Simulation summary

We ran BLYP on CsIO3 [R3m] (-2.4% biaxial strain in the (0001) plane, other dimensions held) and found that its computed minimum direct band gap is 2.421 eV. In the lab, unstrained CsIO3 (R3m) shows a band gap of 4.2 eV (powder).

When trigonal lanthanum lutetium oxide (LaLuO3) [P3m1] is calculated with GGA-PBEsol, the lowest zone-centre optic mode frequency (negative when imaginary) is 99.62 cm-1, the average high-frequency dielectric constant is 4.779, the isotropically averaged refractive index n(λ → ∞) is 2.186 and the double refraction (ne − no) is -0.034.

We ran GGA-PBEsol on orthorhombic CsKMoOF5 [Imm2] (+2% (010) biaxial strain) and found that its largest atomic spin magnetic moment is 0.850 Bohr magnetons, its energy relative to the unstrained structure is -0.008 meV per atom and its average of the two in-plane principal stresses (tension taken as positive) is 0.309 GPa.

We ran GGA-PBEsol on tetragonal TiW [I41/amd] and found that its average volume per atom is 15.7 Å³ per atom.

When monoclinic Sn4Se3SC4N4F4 [Pm] is calculated with B3PW91, the computed minimum direct band gap is 4.006 eV.

We ran PET-MAD-S 1.6 (machine-learned potential) on rhombohedral Mg5HgSSe5 [R3] and found that its formation energy is -1.29 eV per atom.

We ran vdW-DF2 on InAl3As2P2 [Pm] (on the lattice of GaAl3As2P2) and found that its computed minimum direct band gap is 1.762 eV.

We ran GGA-PBEsol on cubic SrBaHfVO6 [F-43m] (nonmagnetic calculation) and found that its electronic DOS in a window of about ±0.4 eV centered on the Fermi energy is 0.394 states/eV per atom and its energy relative to the ferromagnetically initialized configuration is 49.44 meV per V atom.

We ran MACE-MPA-0 (machine-learned potential) on Sr2In2O2S3 [C2/m] (remark: without LO-TO splitting) and found that its maximum zone-center phonon frequency (no LO-TO splitting) is 518 cm-1.

When orthorhombic TiCo3CuAl [Amm2] is calculated with EAM (force field), the average volume per atom is 12.9 Å³ per atom.

When Bi2OS2 [P4/nmm] (-2.25% biaxial strain in the (001) plane) is calculated with HSE06+D3, the cell length a is 3.841 angstrom, the cell parameter along the c axis is 14.25 angstrom, the density is 7.866 g/cm^3, the average nearest-neighbor distance ⟨dNN⟩ is 2.473 angstrom, the shortest O–neighbor distance in the first coordination shell is 2.307 angstrom and the first-shell O bond distance (max.) is 2.307 angstrom. As measured, unstrained Bi2OS2 (tetragonal layered, CeOBiS2 type, P4/nmm) has a = 3.961, c = 13.802 Å (300 K, synchrotron powder XRD).

We ran optPBE-vdW on In2Se [P-3m1] and found that its electronic DOS in a window of about ±0.2 eV centered on the Fermi energy is 0.242 states/eV per atom.

When tetragonal BeGa2Te4 [I-4] ((001) in-plane biaxial strain of +2%, no out-of-plane cell relaxation) is calculated with PBEsol+D3(BJ) (remark: doubtful), the CBM effective mass is 0.25 m₀.

When rhombohedral CeNi [R-3m] is calculated with OFR2, the formation energy is 0.18 eV per atom. In the lab, CeNi (CrB type, Cmcm) shows a formation enthalpy of -60.6 kJ/mol.

When rhombohedral In5Ga3As5Sb3 [R3m] (-2.4% (0001) biaxial strain) is calculated with r²SCAN, the out-of-plane strain ε⊥ for the (0001) orientation is 1.267 %.

We ran OFR2 on monoclinic Mn3IrRhSe8 [Cm] (external pressure of 4 GPa) (remark: not the ground state) and found that its computed band gap is 0.00 eV.